r²SCAN+rVV10 run on SrAg₈Al₄ (I4/mmm) finished: mean atomic volume = 17.9 Å³/atom
r²SCAN run on ordered BaZr₀.₇₅Ti₀.₂₅O₃ (Im-3m) finished: mean atomic volume = 14.3 Å³/atom
r²SCAN run on LuCuW₂O₈ (P2/c) finished: mean atomic volume = 11.9 Å³/atom [lab value: volume = 12.02 Å³/atom (diffraction)]
r²SCAN run on ScMn₂B₂ (I4/mmm) finished: mean atomic volume = 11.0 Å³/atom
optB86b-vdW run on orthorhombic germanium monosulfide (Pnma) finished: mean atomic volume = 20.7 Å³/atom [lab value: volume = 20.54 Å³/atom (diffraction)]
r²SCAN run on La₂Pd₃Cd (Pmc2₁) finished: mean atomic volume = 22.5 Å³/atom
r²SCAN run on LTA-type zeolite silica finished: mean atomic volume = 23.5 Å³/atom [lab value: SiO2 (P3221): volume = 12.56 Å³/atom (diffraction)]
r²SCAN+rVV10 run on BaAg₂SiTe₄ (I222) finished: mean atomic volume = 31.6 Å³/atom
r²SCAN run on Sc₄HfCN₄ (R-3m) finished: mean atomic volume = 11.8 Å³/atom
r²SCAN run on CaZn4 (I4/mmm) finished: mean atomic volume = 18.5 Å³/atom
r²SCAN run on GaHf₄N₃ (P6₃/mmc) finished: mean atomic volume = 13.5 Å³/atom
r²SCAN run on Mg₇In₈ReF₄₀ (P-1) finished: mean atomic volume = 13.4 Å³/atom
r²SCAN run on Nb2SnC MAX phase (P63/mmc) finished: mean atomic volume = 15.9 Å³/atom
r²SCAN run on AgCd15O8Te8 (C2) finished: mean atomic volume = 23.7 Å³/atom
r²SCAN run on Sr₄FeRh₂O₉ (P321) finished: mean atomic volume = 13.4 Å³/atom
r²SCAN run on NbV15Si8O56 (R3) finished: mean atomic volume = 13.6 Å³/atom